{"formula": "AuCuSb2", "sg": "Amm2", "xc": "HISS+SOC", "computed E_gap [eV]": 0.00}
{"formula": "Ag2GeSeTe2", "sg": "Cmc21", "xc": "GGA-PBEsol", "polycrystalline shear modulus in the Voigt-Reuss-Hill approximation [GPa]": 13.64, "aggregate Young's modulus Y (VRH) [GPa]": 37.48, "polycrystalline Poisson's ratio ν (Hill average)": 0.374, "longitudinal wave velocity of the polycrystalline aggregate [km s⁻¹]": 3.347, "transverse sound velocity vt of the polycrystalline aggregate [km s⁻¹]": 1.499, "θD^el [K]": 165.0}
{"formula": "MnW3V8", "sg": "P-4m2", "xc": "GGA-PBEsol", "density of states within about 0.4 eV of the Fermi energy [states/eV per atom]": 0.821, "spin polarization ratio near the Fermi energy [%]": 28.65, "polycrystalline shear modulus in the Voigt-Reuss-Hill approximation [GPa]": 85.25, "aggregate Young's modulus Y (VRH) [GPa]": 226.8, "maximum zone-centre phonon frequency ω_max of the modelled cell [cm⁻¹]": 452.8, "largest atomic spin magnetic moment [μB]": 2.449}
{"formula": "pyrite-type MgO2", "xc": "HSE06+BSE", "EB of the lowest-lying direct exciton [eV]": 3.447, "lowest bright exciton energy [eV]": 5.444, "real part of the complex refractive index at 589 nm with excitonic effects": 1.749}
{"formula": "gamma-InSe", "sg": "R3m", "case": "-1% uniaxial strain along [1-100]", "xc": "r2SCAN+D3(BJ)", "remark": "without LO-TO splitting", "highest Γ-point phonon frequency [cm⁻¹]": 230, "observed": "unstrained InSe (gamma (layered), R3m): highest zone-centre phonon = 227 cm⁻¹ (Raman)"}
{"formula": "Ba4BiTaO8", "sg": "Cmmm", "xc": "rev-vdW-DF2", "conduction-band effective mass [m0]": 0.57}
{"formula": "SbTaO4", "sg": "Pnc2", "xc": "sX-LDA", "computed E_gap [eV]": 3.58, "observed": "SbTaO4 (phase not stated): band gap = 3.7 eV (powder)"}
{"formula": "NbRu4Mo", "sg": "P-6m2", "xc": "GGA-PBEsol", "basal-plane resistivity scaling figure of merit (ρ0λ) [10⁻¹⁶ Ω m²]": 17.12, "c-axis resistivity–mean free path product [10⁻¹⁶ Ω m²]": 10.18, "polycrystalline Poisson's ratio ν (Hill average)": 0.317, "longitudinal wave velocity of the polycrystalline aggregate [km s⁻¹]": 6.309, "transverse sound velocity vt of the polycrystalline aggregate [km s⁻¹]": 3.268, "θD^el [K]": 447.5}
{"formula": "Ni4Mg3In5", "sg": "P-43m", "xc": "GGA-PBEsol", "remark": "without LO-TO splitting", "highest Γ-point phonon frequency [cm⁻¹]": 246}
{"formula": "SrPH", "sg": "R3m", "xc": "PBEsol+D3", "K0 [GPa]": 43}
{"formula": "BeZnGe2N4", "sg": "I-4", "xc": "optPBE-vdW", "volume [Å3/atom]": 10.6}
{"formula": "Cd2Mn5Te7", "sg": "R3m", "xc": "GGA-PBEsol", "remark": "not the ground state", "net spin moment [Bohr magnetons per atom]": 1.77}